| crystal | space group | system | theory | volume per atom [Å3/atom] | experimental value |
|---|---|---|---|---|---|
| Co2Pd2Cu3 | Imm2, #44 | - | EAM (force field) | 12.6 | - |
| C24H12 | P21/c, #14 | at 6 gigapascals | r²SCAN+D3(BJ) | 7.7 | C24H12 (P21/c) at ambient pressure: volume = 9.92 Å³/atom (diffraction) |
| MgIn2S3 | P-3m1, #164 | - | r²SCAN | 20.9 | - |
| NiTiO3 | Pnma | - | rigid-ion Morse (force field) | 10.0 | NiTiO3 (R-3): volume = 10.11 Å³/atom (diffraction) |
| Ga2Al4P3Sb3 | Pmm2, #25 | - | AM05 | 24.8 | - |
| Ta4IrAg3Al4 | Amm2 | at 10 GPa | r²SCAN | 15.3 | - |
| BeCu3Te4 | P-43m, #215 | - | SevenNet-0 (machine-learned potential) | 24.7 | - |
| beta-MoB | Cmcm | +1% biaxial strain in the (100) plane | HSE06 | 10.3 | unstrained MoB (I41/amd): volume = 10.23 Å³/atom (diffraction) |
| Zr2CrAg | P4/mmm, #123 | -1% biaxial strain parallel to (001) | PBEsol | 17.8 | - |
| Co2WAl3 | P-4m2 | - | AM05 | 14.9 | - |
| Pd5SnTe2 | I4/mmm, #139 | - | rev-vdW-DF2 | 19.8 | - |
| PbRuO3 | Pnma | - | PET-OMat-S (machine-learned potential) | 12.6 | - |
| Na2Ba2UO2S4 | P-1, #2 | - | HSE06 | 23.5 | volume = 22.92 Å³/atom (100 K, diffraction) |
| Cd4ZnS5 | R3m | +2.4% biaxial strain in the (0001) plane | PET-MAD-S 1.6 (machine-learned potential) | 24.8 | - |
| NiMo2Si2 | C2/m, #12 | - | PBEsol | 13.1 | - |
| TaCr2AlC2 | P63/mmc, #194 | - | r²SCAN | 11.8 | - |